Computed values

(10-10) hcp Co surface (P63/mmc), 13.0 Å slab by PW91 -> magnetic moment 1.66 μ_B/atom
(100) WFeCo2P2 surface (Pmn21), 5.4 Å slab by DFT (PBEsol) -> magnetic moment 0.13 μ_B/atom
(11-20) NaCrSSe surface (R3m), 5.5 Å slab by DFT-LDA -> magnetic moment 0.75 μ_B/atom
MnNiTe2 (R-3m), (11-20) surface, 3.8 Å film by DFT (PBEsol) (remark: doubtful) -> magnetic moment 0.75 μ_B/atom
(110) CrTaO4 surface (I41md), 9.3 Å slab by DFT (r2SCAN) -> magnetic moment 0.50 μ_B/atom
(101) LaMn2Si2 surface (I4/mmm), 3.7 Å slab by DFT-LDA -> magnetic moment 1.21 μ_B/atom
CdAlCrS4 (Imma) by r2SCAN+rVV10 -> magnetic moment 0.43 μ_B/atom
ZnMn2Se4 (Fd-3m) by PW91 -> magnetic moment 1.06 μ_B/atom
L10 NiFe by DFT (PBE) -> magnetic moment 1.58 μ_B/atom; vs experimental value: NiFe (alloy, Fm-3m): saturation moment per atom 1.64 μB (magnetic induction)
Zr2CoNi3Si4 (C222) by r2SCAN+rVV10 -> magnetic moment 0.14 μ_B/atom
VCrP2Se8 (C2) by r2SCAN+rVV10 -> magnetic moment 0.42 μ_B/atom
Ti2Cl3Br3 (R3), nanosheet, 2 ML by r2SCAN+rVV10 -> magnetic moment 0.25 μ_B/atom
VCo2Ni (R-3m) by LAK (remark: doubtful) -> magnetic moment 0.33 μ_B/atom
L12 PtNi3 (Pm-3m) by DFT-LDA -> magnetic moment 0.55 μ_B/atom; vs experimental value: saturation moment per atom 0.38 μB (Cu3Au type (L1_2), ordered, annealed, ordered; extrapolated to 0 K)
(010) Fe3Co2Ni surface (Cmmm), 17.5 Å slab by r2SCAN+rVV10 -> magnetic moment 2.22 μ_B/atom
RhCo2 (P-3m1) by DFT (PBEsol) -> magnetic moment 1.14 μ_B/atom
CoNi (R-3m) by optB88-vdW -> magnetic moment 1.12 μ_B/atom; vs experimental value: Co0.5Ni0.5 (alloy, fcc, Fm-3m): saturation moment per atom 1.173 μB (298 K)
BaFeO3 (Pm-3m) by DFT (PBE) -> magnetic moment 0.71 μ_B/atom; vs experimental value: saturation moment per atom 0.7 μB (cubic perovskite, powder, in a saturating field, magnetisation)
Mn2CuAl (Pmmm) by DFT (PBEsol) -> magnetic moment 1.34 μ_B/atom
CuSnO2, sheet by PBE+D3(BJ) -> magnetic moment 0.25 μ_B/atom
MnZnBr4 (P2/m), nanosheet, 2 ML by hybrid DFT (HSE06) -> magnetic moment 0.83 μ_B/atom
WVSe4, nanosheet by DFT (PBEsol) -> magnetic moment 0.10 μ_B/atom
Fe2CoNiB2 (Fmm2), (110) surface, 3.6 Å film by DFT (PBEsol) -> magnetic moment 0.99 μ_B/atom
rock-salt NdN by DFT (PBE) -> magnetic moment 1.49 μ_B/atom; vs experimental value: saturation moment per atom 1.55 μB (NaCl type, 0 K)
MnFeNi2 (P4/mmm) by DFT (PBEsol) -> magnetic moment 1.90 μ_B/atom
(110) Fe3Si surface (Fm-3m), 7.9 Å slab by DFT (PBEsol) -> magnetic moment 1.48 μ_B/atom
tetragonal FeTe, nanosheet, 2 ML by PBE+D3(BJ) -> magnetic moment 1.02 μ_B/atom
VTiO4 (Cmmm) by BLYP -> magnetic moment 0.17 μ_B/atom
(101) CsMn2P2 surface (I4/mmm), 3.6 Å slab by DFT (PBEsol) -> magnetic moment 1.30 μ_B/atom
Ba2ZrRuO6 (P4/mmm) by WC -> magnetic moment 0.16 μ_B/atom
MoFeB (P-62m) by DFT (PBE) -> magnetic moment 0.42 μ_B/atom
ZnO, slab cut parallel to the (10-10) plane, ~11 Å thick, outermost Zn replaced by Mn by DFT (PBE) -> magnetic moment 0.62 μ_B/atom